Simulation summary

Crystal; Space group; Functional; Mean atomic volume [Å3/atom]; measured
CuNi₂Sn; Ama2; GGA-PBEsol; 12.8; CuNi2Sn (Fm-3m): volume = 13.05 Å³/atom (diffraction)
In3AlN4; P3m1; PET-OMat-S (machine-learned potential); 14.7; -
iron sesquioxide; R3̄c; GGA-PBEsol; 8.5; Fe2O3 (C2/c): volume = 10.07 Å³/atom (293 K, diffraction)
In₃NP₂; P3m1; PET-OMAD-S (machine-learned potential); 21.9; -
Co₆FeMnNi₆Pt₂; I4̄2m; MACE-MPA-0 (machine-learned potential); 11.8; -
α-quartz silicon dioxide; P3₁21; GGA-PBE; 13.4; volume = 12.56 Å³/atom (298 K, diffraction)
Sn2Ge2TeSe3; Pm; rev-vdW-DF2; 26.5; -
AlGa₂In₂P₅; R3m; GGA-PBE; 23.0; -
AlPt₆Zn; P4/mmm; PET-OMat-S (machine-learned potential); 15.1; -
Ag₅Na₃Se₄; P4̄3m; LAK; 24.2; -
Mo3TlTe3; P63/m; GGA-PBEsol; 25.0; volume = 25.20 Å³/atom (diffraction)
NbO2; C2/m; GGA-PBE; 13.8; NbO2 (I41/a): volume = 11.69 Å³/atom (diffraction)